Calculated properties

GGA-PBEsol predicts that TiW2HfO8 [Imm2, orthorhombic] has a lowest optical phonon frequency at Γ (imaginary shown as negative) of 83.93 cm-1.

r²SCAN predicts that RuSc2Mg [P4/mmm, tetragonal] has a ρ of 4.429 g/cm^3, an avg. NN distance rNN of 2.877 Å, a cell parameter a of 3.252 Å, a c lattice constant of 7.633 Å and an average distance from the Ru site to its 12 nearest neighbors of 2.919 Å.

GGA-PBEsol predicts that ordered GaAs0.625Sb0.375 [R3m, rhombohedral] has an average volume per atom of 24.9 Å^3/atom.

LDA (VWN) predicts that MoZr2 [C2/m, monoclinic] has a D(E) averaged from about 0.2 eV below to about 0.2 eV above EF of 1.381 states/eV per atom and a Fermi-surface average of vF of 3.223 10⁵ m/s.

HSE06+D3(BJ) predicts that Cl [Fmmm] (at 2 GPa) has a computed lowest direct bandgap of 2.409 eV.

GGA-PBEsol predicts that AuAg3Se2 [R32, rhombohedral] has an E_f of 0.02 eV/atom. Experiment gives AuAg3Se2 (I4132) a formation enthalpy of -0.133 eV per atom (at 298 K, by galvanic cell measurements).

GGA-PBEsol gives Al3PtWTi [Amm2, orthorhombic] a D(E) averaged from about 0.2 eV below to about 0.2 eV above EF of 0.367 states/eV per atom, an isotropic shear modulus μ (Hill approximation) of 82.25 GPa, an isotropic Young's modulus in the Voigt–Reuss–Hill (VRH) scheme of 212.7 GPa, a direction-averaged Drude plasma frequency of 2.886 eV, a (ρλ)_avg over directions of 25.23 10⁻¹⁶ Ω m² and an isotropic Poisson ratio (VRH) of 0.293.

GGA-PBEsol predicts that YLaSeS [R3m, rhombohedral] has an E_f of -2.09 eV/atom.

PET-OMAD-S+D3(BJ) (machine-learned potential) gives Al3P2As [I-4m2] (+1% biaxial strain in the (001) plane) a strain energy Es of 1.384 meV per atom and a mean in-plane stress σ∥ (positive = tensile) of 1.058 GPa.

PET-OMAD-S (machine-learned potential) predicts that AgPtCa6 [Amm2, orthorhombic] (uniaxial [010] strain of +2.25%) (remark: without LO-TO splitting) has an ω_max(Γ) of 195 cm-1.

GGA-PBEsol predicts that MnNi7 [Fm-3m] has an elastic tensor component C44 of 149.4 GPa, a largest local magnetic moment (spin contribution) of 3.162 Bohr magnetons, an isotropic Poisson ratio (VRH) of 0.286, a longitudinal sound speed in the polycrystalline material of 6.275 km s⁻¹, a speed of sound (shear waves, polycrystal) of 3.434 km s⁻¹ and a θD from elastic constants of 518.7 K.

MACE-MPA-0 (machine-learned potential) gives ZrGa2-type Al2Ti ([100]–[001] shear strain: +4.5%) a lowest optical phonon frequency at Γ (imaginary shown as negative) of 194.9 cm-1.

r²SCAN predicts that Al4S4TeSe [Imm2] has an average volume per atom of 25.2 Å^3/atom.

HSE gives B2NP [P-4m2, tetragonal] (under 4 GPa) a computed band gap Eg of 2.11 eV.

PET-MAD-S 1.6 (machine-learned potential) predicts that La2SiO5 [I41/amd, tetragonal] has a bulk modulus of 124 GPa.

r²SCAN gives Ag2RuW [I-4m2, tetragonal] an average volume per atom of 15.5 Å^3/atom.